PBE+D3(BJ) gives AuAlCl4 (C2/m) (at 2 GPa) a cell volume per atom of 21 Å^3/atom.
PBE+D3(BJ) predicts that NbMo2ReS8 (Imm2) (+1.5% biaxial strain in the (010) plane) has a cell volume per atom of 18 Å^3/atom.
PBE predicts that InGaNSb (R3m) (+2% biaxial strain in the (0001) plane) has a cell volume per atom of 23 Å^3/atom.
EAM (force field) predicts that Ti2AlCu (P4mm) has a cell volume per atom of 16 Å^3/atom.
PBEsol predicts that HfCo5NiGe6 (Cmm2) has a cell volume per atom of 13 Å^3/atom.
PBE gives ilmenite-type ZnSnO3 (R-3) a cell volume per atom of 12 Å^3/atom.
PBE+D3(BJ) gives HgGeF6 (P4/mmm) a cell volume per atom of 19 Å^3/atom.
PET-OMat-S (machine-learned potential) gives Bi2Te3 (Pnma) a cell volume per atom of 38 Å^3/atom. In the lab, Bi2Te3 (R-3m) shows a volume of 33.95 Å³/atom (diffraction).